Simulation summary

Q: What does GGA-PBEsol give for Sn3Ge3N8 (P-6) (-3% biaxial strain in the (0001) plane)?
A: The energy relative to the unstrained cell is 18.51 meV/atom and the mean in-plane stress, positive in tension is -7.122 GPa.

Q: What does GGA-PBEsol give for monoclinic RbOH (rubidium hydroxide) (P2₁/m) (remark: doubtful)?
A: The shortest distance from O to its first shell of neighbours is 0.976 Å and the longest distance from O to its first shell of neighbours is 0.976 Å.

Task: estimate the GGA-PBE result for Cd4Se3S (Pm-3m).
Answer: computed band gap 0.0 eV

Task: estimate the LDA result for cubic Mo₄AlSe₈ (F4̄3m).
Answer: density of states within about 0.4 eV of the Fermi level 0.390 states/eV per atom and largest spin moment on one atom 0.003 μB

Task: estimate the GGA-PBEsol result for InBSb2 (P-4m2) (remark: without LO-TO splitting).
Answer: top optical phonon 493 cm⁻¹

Task: estimate the LAK result for hexagonal W₆CdSiSe₆ (P6̄) (remark: doubtful: it includes the strain energy of another functional's geometry).
Answer: energy of formation 0.0 eV per atom

Task: estimate the PET-OMAD-S+D3(BJ) (machine-learned potential) result for Sc5In2GaN8 (Cm).
Answer: volume 11 Å³ per atom

Task: estimate the GGA-PBE result for a 2D sheet of TaWSe₄ (+0.75% in-plane biaxial strain).
Answer: density of states within about 0.2 eV of the Fermi level 0.531 states/eV per atom

Task: estimate the GGA-PBE result for orthorhombic CoPt₃Cu₃ (Imm2) (biaxially strained by +1.5% in the (001) plane).
Answer: density of states within about 0.2 eV of the Fermi level 1.150 states/eV per atom, spin polarisation near the Fermi level -42.55 % and largest spin moment on one atom 1.810 μB

Task: estimate the rev-vdW-DF2 result for Ga4Se3S (P3m1).
Answer: mean electron mass 0.15 electron masses

Task: estimate the GGA-PBEsol result for ZrTiN2 (P4/mmm).
Answer: density of states within about 0.2 eV of the Fermi level 0.419 states/eV per atom and mean Fermi velocity 7.299 10⁵ m/s

Q: What does GGA-PBEsol give for CdZnS2 (P3m1)?
A: The volume is 22 Å³ per atom.

Task: estimate the r²SCAN result for tetragonal Li₂FeTe₂ (P4̄m2) (biaxially strained by -1% in the (001) plane) (remark: not the ground state).
Answer: density of states within about 0.2 eV of the Fermi level 0.198 states/eV per atom, spin polarisation near the Fermi level -99.04 % and largest spin moment on one atom 3.471 μB

Q: What does GGA-PBE give for orthorhombic La₅Co₂Al₂Sn (Cmcm)?
A: The energy of formation is -0.4 eV per atom.

Q: What does GGA-PBEsol give for hexagonal IrNiGe (P6₃/mmc)?
A: The volume is 13 Å³ per atom.

Q: What does GGA-PBEsol give for orthorhombic ordered Sn₀.₅Ge₀.₅O₂ (Pmn2₁) (+3% uniaxial deformation along [100])?
A: The hole mass (harmonic mean over directions) is 1.430 m_e, the energy relative to the unstrained cell is 8.748 meV/atom and the uniaxial stress, positive in tension is 8.619 GPa.

Q: What does GGA-PBE give for hexagonal SrAuAs (P6₃/mmc) (biaxially strained by -3% in the (101̄0) plane)?
A: The energy relative to the unstrained cell is 15.97 meV/atom and the mean in-plane stress, positive in tension is -3.465 GPa.

Task: estimate the r2SCAN+rVV10 result for trigonal Pt₃SSe₅ (P3m1) (biaxially strained by +3% in the (0001) plane).
Answer: computed band gap 0.0 eV

Task: estimate the GGA-PBE result for Y2AlN3 (P-3m1) (at 10 GPa).
Answer: computed band gap 0.3 eV

Task: estimate the optB88-vdW result for NaLi2Sc3N3Cl3 (Cm).
Answer: computed band gap 3.5 eV

Q: What does r²SCAN give for tetragonal LaRhAs (I4₁md) (+3% uniaxial deformation along [110])?
A: The mean transverse strain is -0.941 %.

Q: What does MACE-MPA-0 (machine-learned potential) give for rhombohedral GeSb₇ (R3m)?
A: The energy of formation is 0.0 eV per atom.

Q: What does MACE-MPA-0 (machine-learned potential) give for a sheet of NbSSe (remark: without LO-TO splitting)?
A: The top optical phonon is 350 cm⁻¹.

Task: estimate the LDA result for monoclinic CrPdOSe (Pm).
Answer: density of states within about 0.4 eV of the Fermi level 0.650 states/eV per atom and largest spin moment on one atom 1.716 μB

Q: What does LDA give for trigonal Cu₂InGaO₄ (P3̄m1) (+1.5% uniaxial deformation along [0001])?
A: The computed band gap is 0.3 eV.

Task: estimate the mBJ result for tetragonal ordered Sc₀.₅In₀.₅N (P4/mmm) (remark: doubtful).
Answer: mean electron mass 0.50 electron masses

Task: estimate the GGA-PBEsol result for hexagonal ordered Co₂Ge₀.₅Sn₀.₅ (P6̄m2).
Answer: volume 12 Å³ per atom

Task: estimate the PBE+D3(BJ) result for rhombohedral ordered InP₀.₇₅As₀.₂₅ (R3m) (biaxially strained by -2% in the (0001) plane).
Answer: volume 26 Å³ per atom

Task: estimate the PBE+D3(BJ) result for MoW3S8 (Imm2) (-0.8% biaxial strain in the (001) plane).
Answer: volume 17 Å³ per atom

Task: estimate the HSE06@PBE result for GaN (gallium nitride) (biaxially strained by +1.5% in the (112̄0) plane).
Answer: computed band gap 2.9 eV
As measured, unstrained GaN (wurtzite, P63mc) has a band gap of 3.4 eV (at Γ).

Q: What does rigid-ion Morse (force field) give for tetragonal SrZrO₃ (strontium zirconate) (P4/mbm)?
A: The energy relative to the Pm-3m structure is -14.67 meV/atom.

Task: estimate the GGA-PBE result for C40 vanadium disilicide.
Answer: bulk modulus 175 GPa
When it is measured, the bulk modulus is 167.2 GPa (single crystal, Hill average of measured single-crystal elastic constants).